YMnAlS4 (Imma), Sn_Al defect, 1 in 4
functional: DFT (PBEsol)
remark: not the ground state
density of states within about 0.4 eV of the Fermi level: 0.166 states/eV per atom
spin polarisation near the Fermi level: 43.48 %
net spin moment of the cell: 18.95 μB
largest spin moment on one atom: 4.198 μB

MnCoSb (Fm-3m), Ge_Sb defect (site 1 of 2), 1 in 8
functional: HSE06 hybrid DFT
density of states within about 0.4 eV of the Fermi level: 0.331 states/eV per atom
spin polarisation near the Fermi level: 9.90 %
net spin moment of the cell: 39.23 μB
largest spin moment on one atom: 3.957 μB

Hf3AuCu2Zn3 (P31m), neutral Va_Zn defect, 27-atom cell
functional: DFT-LDA
density of states within about 0.4 eV of the Fermi level: 0.696 states/eV per atom

BaAu2AlSn (P4/nmm), neutral Sn-on-Au antisite (4-fold site), 30-atom cell
functional: vdW-DF2
density of states within about 0.4 eV of the Fermi level: 0.463 states/eV per atom

Zr4TiNbN6 (P3m1)
functional: DFT (PBEsol)
density of states within about 0.4 eV of the Fermi level: 0.373 states/eV per atom

CePd2Al3 (P6/mmm)
functional: rMS-RPBEl
density of states within about 0.4 eV of the Fermi level: 1.075 states/eV per atom
spin polarisation near the Fermi level: 50.76 %
largest spin moment on one atom: 0.650 μB
measured: ordered moment 0.38 μB (for Ce, neutron diffraction)

Sc2CuGa2 (C2/m), neutral Va_Cu defect, 30-atom cell
functional: MVS
density of states within about 0.4 eV of the Fermi level: 0.568 states/eV per atom

IrInO4 (P21/c), neutral Li_i defect, 24-atom cell
functional: r²SCAN+rVV10
density of states within about 0.4 eV of the Fermi level: 0.441 states/eV per atom

La4Ni3Sb8 (Fmm2)
functional: optB88-vdW
density of states within about 0.4 eV of the Fermi level: 0.557 states/eV per atom

Tb2Co2I (P63/mmc), neutral Va_I defect, 30-atom cell
functional: DFT (PBEsol)
density of states within about 0.4 eV of the Fermi level: 3.298 states/eV per atom
spin polarisation near the Fermi level: -75.66 %
net spin moment of the cell: 75 μB
largest spin moment on one atom: 5.867 μB

TaSi2 (tantalum disilicide) (P3212), In_Si defect, 1 in 18
functional: TASK
density of states within about 0.4 eV of the Fermi level: 0.257 states/eV per atom

In5NAsPSb2 (Pm)
functional: DFT (PBEsol)
density of states within about 0.4 eV of the Fermi level: 0.128 states/eV per atom

La4PSb3 (Cmmm)
functional: BLYP
density of states within about 0.4 eV of the Fermi level: 0.181 states/eV per atom

ZrPtIn5 (P4/mmm), Pb_In defect (11-fold site), 1 in 20
functional: DFT (PBEsol)
density of states within about 0.4 eV of the Fermi level: 0.470 states/eV per atom

RuRh4 (C2/m), neutral O_i defect, 30-atom cell
functional: r2SCAN meta-GGA
density of states within about 0.4 eV of the Fermi level: 1.134 states/eV per atom

CaIn6Sn (P4/mmm), neutral In vacancy (site 1 of 2), 32-atom cell
functional: HSE06 hybrid DFT
density of states within about 0.4 eV of the Fermi level: 0.391 states/eV per atom

TaMoSi (P-62m), Mn substituting for Mo, 1 in 9
functional: DFT (PBEsol)
density of states within about 0.4 eV of the Fermi level: 0.363 states/eV per atom

NbWS2Se2 (Cm), neutral Va_S defect (site 4 of 4), 24-atom cell
functional: HSE06+D3(BJ)
density of states within about 0.4 eV of the Fermi level: 0.370 states/eV per atom

Zr2Si (dizirconium silicide) (P31m), Sn_Si defect (site 1 of 2), 1 in 9
functional: HSE06 hybrid DFT
density of states within about 0.4 eV of the Fermi level: 0.515 states/eV per atom

TaNbGe (Pnma)
functional: DFT (PBEsol)
density of states within about 0.4 eV of the Fermi level: 0.396 states/eV per atom

SnPtS2Te2 (P3m1), As_S defect (site 1 of 2), 1 in 8
functional: vdW-DF
density of states within about 0.4 eV of the Fermi level: 0.241 states/eV per atom

Y2HfZrN4 (P2/m)
functional: HSE06 hybrid DFT
density of states within about 0.4 eV of the Fermi level: 0.195 states/eV per atom

1T-tantalum disulphide
functional: DFT (PBEsol)
density of states within about 0.4 eV of the Fermi level: 0.456 states/eV per atom

Y2NO (R-3m), C substituting for N, 1 in 7
functional: DFT-LDA
density of states within about 0.4 eV of the Fermi level: 0.241 states/eV per atom

ThFe2Si2 (I4/mmm), neutral Fe_i defect, 25-atom cell
functional: r2SCAN meta-GGA
density of states within about 0.4 eV of the Fermi level: 0.619 states/eV per atom

Y2Pd5Si2 (P4/mmm), neutral Si vacancy, 36-atom cell
functional: DFT (PBEsol)
density of states within about 0.4 eV of the Fermi level: 0.376 states/eV per atom

Nb6WPd (I4/mmm), Ti substituting for Nb (next to 12 Nb, 1 Pd and 1 W), 1 in 24
functional: DFT (PBEsol)
density of states within about 0.4 eV of the Fermi level: 0.843 states/eV per atom

La3Rh9B2Ge (P-3m1)
functional: r²SCAN+D3(BJ)-ATM
density of states within about 0.4 eV of the Fermi level: 0.544 states/eV per atom

Y3Rh8Ga (Cm)
functional: SG4
density of states within about 0.4 eV of the Fermi level: 0.935 states/eV per atom

La7Zr (Fm-3m), Lu_La defect (next to 12 La), 1 in 28
functional: r2SCAN meta-GGA
density of states within about 0.4 eV of the Fermi level: 1.468 states/eV per atom

ZrTi3Fe4 (P4/mmm), neutral Ti vacancy (site 3 of 3), 32-atom cell
functional: r²SCAN+rVV10
remark: doubtful
density of states within about 0.4 eV of the Fermi level: 0.445 states/eV per atom

Hf3FeN (Cmcm)
functional: r2SCAN meta-GGA
density of states within about 0.4 eV of the Fermi level: 0.562 states/eV per atom